DFT results

alpha-CdO₄S by r2SCAN => cell volume per atom 12.2 Å^3/atom [observed: volume 12.12 Å³/atom (diffraction)]
Ca4SbAsO (space group I4mm), electrons by r2SCAN + SOC => thermoelectric power at 900 K and a carrier density of 1e+18 cm⁻³ -518 μV/K, thermoelectric power at 900 K and a carrier density of 1e+19 cm⁻³ -323 μV/K, thermoelectric power at 900 K and a carrier density of 1e+20 cm⁻³ -153 μV/K, thermoelectric power at 900 K and a carrier density of 1e+21 cm⁻³ -77 μV/K